Calculated properties

Compound  Symmetry  System  Method  Remark  Result  experiment
CsTiO6I  No. 149  neutral vacant O site, 27-atom supercell  r2SCAN meta-GGA  -  computed largest Eg near the Fermi energy 2.535 eV; computed E_LUMO − E_HOMO 2.535 eV  -
PbFCl-type CaHCl  P4/nmm  neutral Ca vacancy, 48-atom cell  HSE06 hybrid DFT  doubtful: the run may have ended in a false, metastable or unconverged electronic or spin state  computed largest Eg near the Fermi energy 3.908 eV; computed E_LUMO − E_HOMO 0.000 eV; largest on-site spin moment 0.259 μB  -
CuC2N3  No. 63  N-site Se (next to 1 C), sublattice concentration 1/24  r²SCAN+D3(BJ)  -  computed largest Eg near the Fermi energy 0.755 eV; computed E_LUMO − E_HOMO 0.755 eV  -
Ag3PS4  No. 31  Ag-site In (site 1 of 2), sublattice concentration 1/12  HSE06 hybrid DFT  -  computed largest Eg near the Fermi energy 2.386 eV; computed E_LUMO − E_HOMO 2.386 eV  undoped Ag3PS4 (Pmn21): band gap 2.43 eV (powder, diffuse reflectance)
CuBC4N4  No. 215  B-site Co, sublattice concentration 1/4  r2SCAN meta-GGA  -  computed largest Eg near the Fermi energy 1.386 eV; computed E_LUMO − E_HOMO 0.426 eV  -
chalcopyrite CuAlS2  -  -  PBEsol+SOC  -  computed largest Eg near the Fermi energy 1.747 eV; computed E_LUMO − E_HOMO 1.747 eV  band gap 3.5 eV (chalcopyrite, 298 K)
alpha-K2ZnBr4  -  neutral vacant K site (site 2 of 2), 28-atom supercell  DFT-LDA  -  computed largest Eg near the Fermi energy 3.613 eV; computed E_LUMO − E_HOMO 0.000 eV  -
ordered Mg0.5Cd0.25Zn0.25O  No. 115  Zn-site Ag, sublattice concentration 1/8  r²SCAN+D3(BJ)  -  computed largest Eg near the Fermi energy 0.964 eV; computed E_LUMO − E_HOMO 0.380 eV  -
potassium silver cobalt hydride (K2AgCoH6)  No. 164  neutral Co self-interstitial, 30-atom supercell  DD-RSH-CAM  -  computed largest Eg near the Fermi energy 2.133 eV; computed E_LUMO − E_HOMO 2.133 eV; cell spin magnetic moment 3 μB; largest on-site spin moment 1.508 μB  -
hexagonal YInO3  No. 185  -  r²SCAN+D3(BJ)-ATM  -  computed largest Eg near the Fermi energy 2.674 eV; computed E_LUMO − E_HOMO 2.674 eV  band gap 3.8 eV (powder, diffuse reflectance edge)
kesterite Cu2ZnGeS4  -  Ge-site Ga, sublattice concentration 1/4  optB88-vdW  -  computed largest Eg near the Fermi energy 0.859 eV; computed E_LUMO − E_HOMO 0.000 eV  undoped Cu2ZnGeS4 (I-4): band gap 2.25 eV (single crystal, spectroscopic ellipsometry at room temperature)
ordered Ba0.5Sr0.5Al2O4  No. 44  -  HSE06 hybrid DFT  -  computed largest Eg near the Fermi energy 6.143 eV; computed E_LUMO − E_HOMO 6.143 eV  -
Mg2GeO4  No. 141  Ge-site Ru, sublattice concentration 1/4  r²SCAN0  -  computed largest Eg near the Fermi energy 3.637 eV; computed E_LUMO − E_HOMO 3.637 eV  Mg2GeO4 (spinel, Fd-3m): optical gap 5.1 eV (film, spectroscopic ellipsometry)
RhTeBr  P3m1  Mn substituting for Rh, 1 in 9  HSE06 hybrid DFT  doubtful  computed largest Eg near the Fermi energy 0.428 eV  -
strontium lead telluride (Sr3PbTe4)  No. 123  -  GW (G0W0@PBEsol)  -  computed largest Eg near the Fermi energy 1.655 eV; computed E_LUMO − E_HOMO 1.655 eV  -
Cd3S2Te  No. 8  -  r²SCAN+D3(BJ)-ATM+SOC  -  computed largest Eg near the Fermi energy 0.980 eV; computed E_LUMO − E_HOMO 0.980 eV  -
barium tin oxide (BaSn2O3)  No. 15  O-site S (site 2 of 2), sublattice concentration 1/18  HSE06 hybrid DFT  -  computed largest Eg near the Fermi energy 1.686 eV; computed E_LUMO − E_HOMO 1.686 eV  -
rubidium silver zinc selenide (RbAgZnSe2)  No. 12  Zn-site Mg, sublattice concentration 1/6  DD-PBE0  -  computed largest Eg near the Fermi energy 2.840 eV; computed E_LUMO − E_HOMO 2.840 eV  -
hexagonal LiO  -  Li-site Rh (site 2 of 2), sublattice concentration 1/16  DFT (PBEsol)  doubtful: the moment doesn't fit the electron count, so bands are partly filled on this k-mesh  computed largest Eg near the Fermi energy 1.034 eV; computed E_LUMO − E_HOMO 0.000 eV  undoped LiO (P63/mmc): optical gap 3.0 eV (powder, 295 K, UV/Vis diffuse reflectance)
B-V2O5  C2/c  -  HSE06 hybrid DFT  -  computed largest Eg near the Fermi energy 2.633 eV; computed E_LUMO − E_HOMO 2.633 eV  V2O5 (Pmmn): band gap 2.4 eV
magnesium scandium tin nitride (MgScSnN3)  No. 9  -  DFT-LDA  -  computed largest Eg near the Fermi energy 2.361 eV; computed E_LUMO − E_HOMO 2.361 eV  -
yttrium tin fluoride (YSnF7)  No. 4  Y-site La, sublattice concentration 1/4  DFT (PBEsol)  -  computed largest Eg near the Fermi energy 4.992 eV; computed E_LUMO − E_HOMO 4.992 eV  -
cadmium tin zinc oxide (CdSn3Zn2O6)  No. 8  -  DFT-LDA  -  computed largest Eg near the Fermi energy 0.914 eV; computed E_LUMO − E_HOMO 0.914 eV  -
SnPtO4  -  Ge substituting for Sn in a sheet, 16.7% Ge  mBEEF  -  computed largest Eg near the Fermi energy 2.513 eV; computed E_LUMO − E_HOMO 2.513 eV  -
pseudobrookite-type Al2TiO5  -  -  AM05  -  computed largest Eg near the Fermi energy 2.982 eV; computed E_LUMO − E_HOMO 2.982 eV  -
thortveitite-type Sc2Si2O7  -  Sc-site Lu, sublattice concentration 1/6  DFT (PBEsol)  -  computed largest Eg near the Fermi energy 4.473 eV; computed E_LUMO − E_HOMO 4.473 eV  -
NbWMoCu intermetallic  No. 216  -  PBE0  doubtful  computed largest Eg near the Fermi energy 0.633 eV; computed E_LUMO − E_HOMO 0.633 eV  -
strontium molybdenum nitride (SrMoN3)  No. 1  Mo-site Ta (site 1 of 2), sublattice concentration 1/6  optB88-vdW  doubtful  computed largest Eg near the Fermi energy 0.451 eV  -
Rb4KF5  Immm  neutral F vacancy (site 2 of 3), 30-atom cell  DFT-LDA  doubtful: the moment doesn't fit the electron count, so bands are partly filled on this k-mesh  computed largest Eg near the Fermi energy 4.655 eV; computed E_LUMO − E_HOMO 0.000 eV  -
lithium calcium hafnium fluoride (Li2CaHfF8)  No. 82  neutral interstitial H, 24-atom supercell  HSE06 hybrid DFT  -  computed largest Eg near the Fermi energy 5.182 eV; computed E_LUMO − E_HOMO 5.182 eV; cell spin magnetic moment 1 μB  -
LiSc2NbO6  R3  -  HSE06 hybrid DFT  -  computed largest Eg near the Fermi energy 5.532 eV; computed E_LUMO − E_HOMO 5.532 eV  -
Ag3VS3Se  R3m  neutral Ag interstitial, 32-atom cell  HSE06 hybrid DFT  doubtful  computed largest Eg near the Fermi energy 1.370 eV  -